LAK predicts that rhombohedral CuAlGe2O6 (#146) (at 8 GPa) has a calculated minimum direct energy gap of 0.855 eV.
ωB97X predicts that CsLiZnO2 (I-4m2) has a calculated minimum direct energy gap of 9.131 eV.
GLLB-SC predicts that CS2 (Cmce) (at 3 GPa) has a calculated minimum direct energy gap of 4.024 eV.
DFT-HSE06 predicts that orthorhombic MoW2N6 (#21) (at 1 GPa) has a calculated minimum direct energy gap of 1.599 eV.
DFT-HSE06 gives trigonal CsInW2O8 (#164) a calculated minimum direct energy gap of 6.401 eV.
DFT (LDA) predicts that tetragonal Na2CsNbO4 (#121) (using the Na2TlNbO4 cell parameters) has a calculated minimum direct energy gap of 3.970 eV.
DFT-HSE06 gives monoclinic Cu2MgSiS3Te (#8) a calculated minimum direct energy gap of 2.260 eV.
DD-r²SCANH predicts that hexagonal InAl3Se4 (#186) (at 4.5 GPa) has a calculated minimum direct energy gap of 3.028 eV.
optB88-vdW predicts that rhombohedral InGaZnO4 (indium gallium zinc oxide) (#160) (-4.5% [11-20] uniaxial strain, lateral dimensions fixed) has a calculated minimum direct energy gap of 1.142 eV. In experiments on unstrained InGaZnO4 (R-3m), the band gap is 3.5 eV (single crystal).
DFT (LDA) gives TlSeS (P21/c) a calculated minimum direct energy gap of 0.864 eV.
evGW0@r²SCAN gives trigonal ScAlN2 (#156) (at 5 GPa) a calculated minimum direct energy gap of 4.956 eV.
SOGGA11-X predicts that monoclinic YBr3 (yttrium(III) bromide) (#12) has a calculated minimum direct energy gap of 6.773 eV.
DFT-HSE06 gives orthorhombic Mg2Zn3Se4Te (#44) (at 8 GPa) a calculated minimum direct energy gap of 2.728 eV.
TASK predicts that CsCl-type strontia has a calculated minimum direct energy gap of 4.253 eV. In the lab, SrO (NaCl structure, Fm-3m) shows a smallest direct gap of 5.79 eV (2 K, at X).
GLLB-SC gives tetragonal GaAl2P3 (#119) (-1.2% uniaxial deformation along [001]) a calculated minimum direct energy gap of 2.814 eV.
DFT-HSE06 predicts that löllingite (iron diarsenide) (remark: doubtful: the k-points may have missed a band edge, or a crossing of bands) has a calculated minimum direct energy gap of 1.751 eV.
DD-RSH-CAM predicts that rhombohedral Sr3V2O8 (strontium orthovanadate) (#166) (-3.6% biaxial strain in (0001), no Poisson relaxation) has a calculated minimum direct energy gap of 7.439 eV. In the lab, unstrained Sr3V2O8 (R-3m) shows a band gap of 3.45 eV (powder, 295 K, UV-visible diffuse reflectance).
SCAN0 gives Mg3BN3 (P63/mmc) (+3% uniaxial strain along [1-100]) a calculated minimum direct energy gap of 3.158 eV.
GW (G0W0@r²SCAN) gives tetragonal BeLiAgGeS4 (#82) a calculated minimum direct energy gap of 2.892 eV.
DFT-PBEsol gives monoclinic Mg4CdO5 (#12) a calculated minimum direct energy gap of 3.114 eV.
DFT-HSE06 gives rhombohedral TlYTe2 (#160) a calculated minimum direct energy gap of 2.309 eV.
HSE06+D3 predicts that orthorhombic PH2F3 (#63) (at 0.5 GPa) has a calculated minimum direct energy gap of 8.507 eV.
DFT-HSE06 predicts that tetragonal K2NaLiTe2 (#115) has a calculated minimum direct energy gap of 3.116 eV.
DFT-HSE06 predicts that rhombohedral Sr2AsBr (#166) (ε_biax = +2.4% in the (0001) plane) has a calculated minimum direct energy gap of 2.073 eV.